HgZnAsI [Pmma] by HSE06+D3 -> volume 29.1 Å³/atom
Mn3Ga4 [C2/m] by DFT (r2SCAN) -> volume 15.5 Å³/atom
K3Cu3P2 [R-3m] by r2SCAN+rVV10 -> volume 22.6 Å³/atom; vs observed: volume 23.53 Å³/atom (diffraction)
PbTiGeO6 [P2_1/c] by r2SCAN+rVV10 -> volume 10.8 Å³/atom
Nd2CdTe4 [Fd-3m] by DFT (r2SCAN) -> volume 38.0 Å³/atom
NiCr2O4 [P4_32_12] by r2SCAN+U -> volume 10.3 Å³/atom; vs observed: NiCr2O4 (I41/amd): volume 10.22 Å³/atom (200 K, diffraction)
Ta6Sn3C4 [P-6m2] by DFT (r2SCAN) -> volume 15.6 Å³/atom
HgW2S4 [R3] by r2SCAN+rVV10 -> volume 19.8 Å³/atom